Computed values

HoMnO3 (Pnma)
functional: r2SCAN+U
cell volume per atom: 11.2 A^3/atom
measured: HoMnO3 (P63cm): volume 12.43 Å³/atom (diffraction)

TbDy3Al8 (R3m)
functional: r2SCAN meta-GGA
cell volume per atom: 20.0 A^3/atom

Nb4CoGe (P4/mcc)
functional: r2SCAN meta-GGA
cell volume per atom: 16.3 A^3/atom

CuPt-ordered InGaP2 (R3m)
functional: r2SCAN+rVV10
cell volume per atom: 22.8 A^3/atom

ordered PbSe₀.₂₅S₀.₇₅ (R3̄m)
functional: r2SCAN+rVV10
cell volume per atom: 27.0 A^3/atom

B1 PbTe
functional: r2SCAN meta-GGA
cell volume per atom: 34.9 A^3/atom
measured: volume 33.36 Å³/atom (120 K, diffraction)

ScCu₆Si₂ (scandium copper silicide) (P4/mmm)
functional: r2SCAN meta-GGA
cell volume per atom: 13.2 A^3/atom

RhSi (P21/c)
functional: r2SCAN meta-GGA
cell volume per atom: 13.2 A^3/atom
measured: volume 13.04 Å³/atom (diffraction)